At the PBEsol level, Al8As7Sb (space group P-4m2) shows a minimum optical phonon frequency ω$_{min}$ at the Γ point (imaginary modes negative) of 72.53 cm⁻¹. As measured, Sr0.5Ca0.5F2 (alloy, Fm-3m) has a thermal conductivity of 3.38 W/(m K) (295 K). At the PET-OMAD-S (machine-learned potential) level, tetragonal ordered Sr$_{0.5}$Ca$_{0.5}$F$_{2}$ (space group P4/nmm, No. 129) (2 + 2 superlattice) shows an orientation-averaged phonon thermal conductivity at 300 K of 3.937 W m-1 K-1, a κ$_{lat}$ ⊥ c at 300 K of 4.512 W m-1 K-1, a κ$_{L}$ along the c axis at 300 K of 2.787 W m-1 K-1 and a directionally averaged lattice thermal conductivity at 300 K without isotope scattering of 3.942 W m-1 K-1. At the r2SCAN level, orthorhombic MgScAlS$_{4}$ (space group Imma, No. 74) (remark: without LO-TO splitting) shows a top zone-centre optical mode of 420 cm⁻¹. At the HSEsol level, tetragonal Y$_{3}$Au$_{2}$In (space group P4/mmm, No. 123) shows an average volume per atom of 23.6 Å3/atom. At the HSE03 level, hexagonal TiAg$_{3}$ (space group P6$_{3}$/mmc, No. 194) (+2% biaxial strain in the (0001) plane) shows a magnetization M of 0.51 μB/atom. At the N12 level, rhombohedral In$_{2}$Al$_{5}$As$_{4}$Sb$_{3}$ (space group R3m, No. 160) shows a G$_{H}$ of 31.42 GPa, an aggregate Young's modulus Y (VRH) of 79.86 GPa, a stiffness matrix element C11 of 103.4 GPa, a stiffness matrix element C12 of 37.41 GPa, a stiffness matrix element C13 of 31.10 GPa and a stiffness matrix element C33 of 117.3 GPa. According to r2SCAN+SOC, Au2SiSe3 (space group Cc) has a formation energy of -0.19 eV per atom. At the PBEsol level, monoclinic Cu$_{2}$NiSiO$_{4}$ (space group P2/m, No. 10) (+1.6% uniaxial strain along [001]) shows a minimum optical phonon frequency ω$_{min}$ at the Γ point (imaginary modes negative) of 85.85 cm⁻¹. According to PBEsol, orthorhombic Mg$_{2}$GaSi (space group Amm2, No. 38) (remark: without LO-TO splitting) has a top zone-centre optical mode of 338 cm⁻¹. At the HSE06+D3 level, orthorhombic SnCl$_{3}$Br (space group Pmn2$_{1}$, No. 31) (at 3 GPa) shows a theoretical band gap E$_{g}$ of 3.99 eV. According to LDA, Ruddlesden-Popper barium orthostannate (space group I4/mmm, No. 139) (+4.5% shear strain between [001] and [100]) (remark: without LO-TO splitting) has a top zone-centre optical mode of 646 cm⁻¹. According to PBEsol, rhombohedral ordered Mg$_{0.25}$Zn$_{0.75}$S$_{0.5}$Se$_{0.5}$ (space group R3m, No. 160) (+1% uniaxial strain along [0001]) has an average volume per atom of 21.7 Å3/atom.